formula, symmetry, case, measured, theory, remark, result
SrCoPdO6, P-31c, -, -, CHGNet 0.3.0 (machine-learned potential), -, highest zone-centre vibration of the computed cell 571.4 cm⁻¹; energy relative to the P312 order 0.020 meV/atom
MgCd2Zn2O5 (magnesium cadmium zinc oxide), No. 1, -, -, DFT-PBEsol, doubtful: it relaxed to a cell whose proportions differ from the given one's by over 8%, calculated smallest direct gap 0.419 eV
TiInAgCu2Se4, No. 111, -, -, DFT-PBEsol, -, volume 24.4 Å³ per atom
RhCo7, P-6m2, +1.2% biaxial strain in the (11-20) plane, -, DFT (r2SCAN), -, lattice constant a 5.072 Å; lattice constant c 4.109 Å; density 9.464 g/cm³; mean distance to the nearest neighbour 2.474 Å; shortest distance from Rh to its first shell of neighbours 2.491 Å; longest distance from Rh to its first shell of neighbours 2.545 Å
HfTiSnS6 (hafnium titanium tin sulfide), No. 148, "R-3 site ordering, fraction of unlike pairs = 100%", -, r2SCAN+D3(BJ), -, energy of formation -1.28 eV per atom
intermetallic SrAgZn, No. 189, -, -, PET-MAD-S 1.6 (machine-learned potential), -, bulk modulus 39 GPa
C18H12AgS12, No. 2, -, -, DFT (LDA), -, volume 11.6 Å³ per atom
Mn2GeAl, P4/mmm, -, -, MACE-MPA-0 (machine-learned potential), -, lowest optical phonon at the zone centre (negative if imaginary) 134.6 cm⁻¹
intermetallic Mo4IrRhNi2, No. 123, -, -, DFT (r2SCAN), -, density of states within about 0.2 eV of the Fermi level 0.827 states/eV per atom; shear modulus (Hill average) 119.0 GPa; Young's modulus (Hill average) 313.0 GPa; elastic constant C11 359.1 GPa; elastic constant C12 262.3 GPa; elastic constant C13 218.5 GPa
Pb2ZrO4, I4/mmm, at 12 GPa, -, DFT (r2SCAN), -, volume 14.6 Å³ per atom
Ta2GaSi, P63/mmc, -, -, DFT (r2SCAN), -, density of states within about 0.2 eV of the Fermi level 0.537 states/eV per atom
BiZrSrSbO8, No. 8, -, -, MS2, -, calculated band gap 0.98 eV
Ge2SeTe, Cm, -, -, rev-vdW-DF2, -, longitudinal speed of sound in a polycrystal 2.935 km/s; transverse speed of sound in a polycrystal 1.667 km/s; elastic Debye temperature 186.4 K
Pd6Cu2B, Fm-3m, +3% biaxial strain in the (001) plane, -, DFT (r2SCAN), -, volume 14.0 Å³ per atom
Si, C2/m, +2.4% biaxial strain in the (010) plane, "Si (Fd-3m): band gap 1.12 eV (298 K, undoped)", WC, -, calculated band gap 0.51 eV
intermetallic IrCo2PdGa4, No. 166, -, -, DFT-PBEsol, -, density of states within about 0.2 eV of the Fermi level 0.438 states/eV per atom; spin polarisation near the Fermi level -6.54 %; shear modulus (Hill average) 55.44 GPa; Young's modulus (Hill average) 151.6 GPa; elastic constant C11 276.1 GPa; elastic constant C12 154.8 GPa
intermetallic TaZrAl4, No. 216, -, -, PET-OMAD-S (machine-learned potential), -, shear modulus (Hill average) 91.94 GPa; Young's modulus (Hill average) 220.6 GPa; elastic constant C11 251.8 GPa; elastic constant C12 57.87 GPa; elastic constant C44 88.72 GPa; Poisson's ratio (Hill average) 0.200
cubic perovskite BiAlO3, No. 221, -, -, AM05, -, volume 10.6 Å³ per atom
CO2-III, No. 64, under 1 GPa, -, r2SCAN+D3(BJ), -, hole mass (harmonic mean over directions) 2.543 m_e
UO3 (uranium oxide), No. 19, -, UO3 (P21): band gap 2.17 eV (experimental value quoted from Idriss), DD-r2SCANH, -, calculated smallest direct gap 4.497 eV
Ba2Pt3CuSn4, P-4m2, +4.5% uniaxial strain along [001], -, DFT-PBEsol, -, volume 23.7 Å³ per atom
Sr2CoBiO6 (strontium cobalt bismuth oxide), No. 87, -, -, DFT-PBEsol, -, calculated band gap 0.00 eV
CaTlInPbCl6, R3, -, -, hybrid DFT (HSE06), -, calculated smallest direct gap 4.466 eV
Pd5Si2 (palladium silicide), No. 15, -, -, DFT (r2SCAN), -, lattice constant a 12.91 Å; lattice constant b 5.856 Å; lattice constant c 5.513 Å; density 9.461 g/cm³; mean distance to the nearest neighbour 2.370 Å; β of the conventional cell 97.75 °